TiGeO4 in Pmn21 by HSE06 => calculated band gap 3.31 eV
AlCa3N in P63/mmc, #194 by PBE => calculated band gap 0.00 eV
CoCs3Cl6 in Fm-3m, #225 by HSE06 => calculated band gap 3.70 eV
aluminum antimonate in I41md, #109 by DD-r2SCANH with spin-orbit coupling => calculated band gap 4.90 eV
MgAgAs-type SnAuSc by HSE06 => calculated band gap 0.32 eV
mercury gallium selenide in C2/m, #12 by HSE06+D3 => calculated band gap 0.95 eV; vs expt.: HgGa2Se4 (I-4): band gap 1.95 eV (single crystal, photoelectric measurements)
Al3GaAu2 in P-4m2, #115 by PBEsol => calculated band gap 0.00 eV
Cd2TeI2 in I-4m2, #119 by r2SCAN+rVV10 => calculated band gap 1.96 eV
PtCd2 in Fm-3m by r2SCAN => calculated band gap 0.00 eV
Sn7Sc2 in I-4m2, #119 by r2SCAN => calculated band gap 0.00 eV
GaBaSi in P-6m2, #187 by r2SCAN+rVV10 => calculated band gap 0.00 eV
V2ThCaO8 in I-4m2, #119 by HSE06 => calculated band gap 4.56 eV
Ni2ThB6 in Immm, #71 by r2SCAN => calculated band gap 0.00 eV
K2PbF6 in P-3m1 by HSE06 => calculated band gap 5.52 eV
Ca3N2H4 in R-3m, #166 by HSE06 => calculated band gap 3.19 eV
CdRbCs2I4Cl in I4/mcm, #140 by r2SCAN+rVV10 => calculated band gap 3.74 eV
AlSiSe3 in R-3, #148 by HSE06 => calculated band gap 2.58 eV
I-Cu2WS4 in I-42m by HSE06 => calculated band gap 2.36 eV; vs expt.: optical gap 2.1 eV (roughly, at an unstated temperature, by diffuse reflectance, on a powder)
Cu3NbSe2S2 in P-42m by HSE06 => calculated band gap 2.32 eV
SrAuGeH in P3m1 by r2SCAN => calculated band gap 0.00 eV
InYBaTe3 in C2/m, #12 by PBE => calculated band gap 0.84 eV
Li5Sc2TaO8 in C2 by r2SCAN => calculated band gap 4.12 eV
PbGeTeO6 in P312, #149 by DD-r2SCANH with spin-orbit coupling => calculated band gap 4.38 eV
TlNaS2 in I41/amd, #141 by HSE06 => calculated band gap 1.73 eV